CdSiP2 (P3m1, No. 156) by LDA → average DOS within approximately ±0.4 eV of the Fermi level 0.275 states/eV per atom
CuAu-type NiPt, neutral point defect H_i, 32-atom supercell by PBE → average DOS within approximately ±0.4 eV of the Fermi level 1.395 states/eV per atom, spin polarization near E_F -42.48 %, net spin magnetic moment per cell 16.64 μB, largest single-site spin moment (m_max) 0.753 μB
TiNbCo4 (F-43m, No. 216), point defect Ta_Nb, substituted fraction x = 1/4 by MS2 → average DOS within approximately ±0.4 eV of the Fermi level 1.010 states/eV per atom, spin polarization near E_F 15.59 %
Ta2NbWAl12 (Pmmm, No. 47), neutral point defect V_Al (site 5 of 6), 32-atom supercell by PBE → average DOS within approximately ±0.4 eV of the Fermi level 0.237 states/eV per atom
Zr4Nb2C3N3 (P-3m1), P substituting for C (next to 6 Zr), 11.1% P by PBEsol → average DOS within approximately ±0.4 eV of the Fermi level 0.301 states/eV per atom
TaSiC2 (R3m, No. 160), neutral point defect H_i, 28-atom supercell by LAK → average DOS within approximately ±0.4 eV of the Fermi level 0.275 states/eV per atom
Sn3Si3Ge2 (P1) by SCAN → average DOS within approximately ±0.4 eV of the Fermi level 0.242 states/eV per atom
face-centered cubic Ir by PBE → average DOS within approximately ±0.4 eV of the Fermi level 1.001 states/eV per atom, unscreened plasma energy averaged over polarisation directions 10.38 eV, orientation-averaged ρλ product 3.746 10⁻¹⁶ Ω m²; vs experimental value: Ir (Fm-3m): product of resistivity and mean free path 3.8 10⁻¹⁶ Ω m² (film, 295 K, by Fuchs' model, Fuchs-Sondheimer fit of resistivity against thickness)
Hf2Sn2S3Te4Se (Pm) by r2SCAN+D3(BJ) → average DOS within approximately ±0.4 eV of the Fermi level 0.249 states/eV per atom, mixing energy relative to Hf2Sn2S3Se5 and Hf2Sn2S3Te5 in the Pm structure -6.619 meV/atom
HfZrCN (R3m, No. 160), neutral point defect C_N, 28-atom supercell by PBE → average DOS within approximately ±0.4 eV of the Fermi level 0.235 states/eV per atom
FeNiAs4 (R-3m, No. 166) by PBEsol → average DOS within approximately ±0.4 eV of the Fermi level 0.578 states/eV per atom
HfNi2Sb (P63/mmc, No. 194) by r2SCAN → average DOS within approximately ±0.4 eV of the Fermi level 0.568 states/eV per atom
siderite (FeCO3) (R-3c, No. 167) by PBEsol (remark: doubtful) → average DOS within approximately ±0.4 eV of the Fermi level 0.628 states/eV per atom, spin polarization near E_F -99.97 %
C14 YOs2, point defect Hf_Y, 25% Hf-doped by WC → average DOS within approximately ±0.4 eV of the Fermi level 0.929 states/eV per atom
In2AlAsSb2 (P3m1, No. 156), point defect Sn_Sb (next to 1 Al and 3 In), substituted fraction x = 1/8 by PBEsol → average DOS within approximately ±0.4 eV of the Fermi level 0.133 states/eV per atom
TaNbW12 (Cmmm, No. 65) by LDA (VWN) → average DOS within approximately ±0.4 eV of the Fermi level 0.435 states/eV per atom
AgCu5Sn2 (Amm2, No. 38), point defect Co_Cu (site 1 of 3), substituted fraction x = 1/20 by PBEsol → average DOS within approximately ±0.4 eV of the Fermi level 0.327 states/eV per atom
GdY2Fe9 (R3m, No. 160) by PBE → average DOS within approximately ±0.4 eV of the Fermi level 1.073 states/eV per atom, spin polarization near E_F -24.11 %, largest single-site spin moment (m_max) 6.590 μB
InLiO (P4/mmm, No. 123), point defect Pb_In, substituted fraction x = 1/8 by PBEsol → average DOS within approximately ±0.4 eV of the Fermi level 0.157 states/eV per atom
Pt4NiSi5 (P3m1, No. 156), point defect Au_Pt (site 2 of 4), substituted fraction x = 1/12 by PBE → average DOS within approximately ±0.4 eV of the Fermi level 0.346 states/eV per atom
Ag2MnSiO4 (P-3m1, No. 164), +3% biaxial strain in the (0001) plane, indexed on the ordered cell by PBEsol → average DOS within approximately ±0.4 eV of the Fermi level 0.224 states/eV per atom, spin polarization near E_F -56.62 %, largest single-site spin moment (m_max) 2.649 μB
NbWTe4 (P-6m2, No. 187), neutral point defect V_W, 24-atom supercell by LDA → average DOS within approximately ±0.4 eV of the Fermi level 0.722 states/eV per atom
Pt4GeSi3 (Pm, No. 6) by r2SCAN (remark: doubtful: the average over energy may be far from the value at the Fermi level itself, and can even change the other way) → average DOS within approximately ±0.4 eV of the Fermi level 0.242 states/eV per atom
Li15Si4 (I-43d, No. 220), neutral point defect V_Si, 38-atom supercell by rSCAN (remark: doubtful) → average DOS within approximately ±0.4 eV of the Fermi level 0.146 states/eV per atom